Simulation summary

With MACE-MPA-0 (machine-learned potential), we obtain for CrV10 [C2/m, No. 12] (remark: without LO-TO splitting) a top optical phonon of 269 cm⁻¹.
With r2SCAN+D3(BJ), we obtain for C9H5F3MoO3 [P1, No. 1] (at 4 GPa) (remark: without LO-TO splitting) a top optical phonon of 3325 cm⁻¹. Experiment gives C9H5F3MoO3 (P1) at ambient pressure a highest zone-centre phonon of 3126 cm⁻¹ (ATR infrared spectroscopy).
With HSE06, we obtain for MgSn2P2 [R-3m] (remark: without LO-TO splitting) a top optical phonon of 286 cm⁻¹.
Calculations on Cd2SiGeP3Bi [P1, No. 1] with PET-MAD-S 1.6+D3(BJ) (machine-learned potential) (remark: without LO-TO splitting) yield a top optical phonon of 446 cm⁻¹.